crystal & symmetry & case & functional & volume per atom [Å³/atom] & measured \\
\hline
W2CoB2 & Immm & at 6 GPa & DFT-PBEsol & 10 & W2CoB2 (Immm) at ambient pressure: volume = 10.26 Å³/atom (diffraction) \\